Computed values

Rb3ScCl6 (space group Fm-3m) by BLYP (remark: doubtful) -> average electron effective mass 2.95 m₀
InOF (space group Fddd, no. 70), -0.75% (010) biaxial strain by PET-OMat-S (machine-learned potential) -> elastic strain energy 0.853 meV/atom, ⟨σ_∥⟩ (tension positive) -1.378 GPa
PbHgS2 (space group P3m1, no. 156) by r2SCAN+rVV10 -> density ρ 6.536 g cm⁻³, mean nearest-neighbour (NN) spacing 2.622 angstrom, a-axis length 4.187 angstrom, lattice parameter c 7.895 angstrom, average distance from the Hg site to its 4 nearest neighbors 2.564 angstrom
BPTe4 (space group I222, no. 23) by PBE+D3(BJ) -> density ρ 5.481 g cm⁻³, mean nearest-neighbour (NN) spacing 2.318 angstrom, a-axis length 6.132 angstrom, b-axis length 6.439 angstrom, lattice parameter c 8.474 angstrom, average distance from the Te site to its 2 nearest neighbors 2.392 angstrom
CdCl2-type NiCl2 (space group R-3m), +1% biaxial strain in the (0001) plane by rev-vdW-DF2 -> volume 20 A^3/atom [expt.: unstrained NiCl2 (R-3m): volume 20.31 Å³/atom (diffraction)]
ZnHfO3 (space group R3c, no. 161) by GGA-PBEsol -> density ρ 8.427 g cm⁻³, mean nearest-neighbour (NN) spacing 2.001 angstrom, a-axis length 5.277 angstrom, average distance from the Hf site to its 6 nearest neighbors 2.086 angstrom
SnZn3Te4 (space group P4/mmm, no. 123), at 2 GPa by LDA -> volume 24 A^3/atom
TiWS2Te2 (space group P-6m2, no. 187), at 1 GPa by r2SCAN+rVV10 -> volume 21 A^3/atom
Mg5Cd3S8 (space group P-4, no. 81), -0.5% uniaxial deformation along [100] by SevenNet-0 (machine-learned potential) -> elastic strain energy 0.059 meV/atom, uniaxial tensile stress (negative in compression) -0.155 GPa
zinc-blende AlP, +1.2% uniaxial deformation along [110] by r²SCAN -> volume 21 A^3/atom
CoRu3Si8 (space group Pm-3m, no. 221) by PET-OMat-S (machine-learned potential) -> lowest optical-branch frequency at the BZ center (negative for an imaginary mode) -75.96 cm⁻¹
CuBiNb2O6 (space group Pmm2) by GGA-PBEsol -> volume 12 A^3/atom
Ga4PAs3 (space group I-42m, no. 121) by GGA-PBE -> volume 23 A^3/atom
Ga2Al2PAs3 (space group P-4m2, no. 115), +0.5% (001) biaxial strain by GGA-PBEsol -> calculated E_g (direct) 1.110 eV
B1 MgS by r2SCAN+D3(BJ)-ATM -> average ε_∞ 4.902 [expt.: electronic permittivity 5.11 (rock-salt)]
PbMnI4 (space group R-3m, no. 166) by LDA -> volume 35 A^3/atom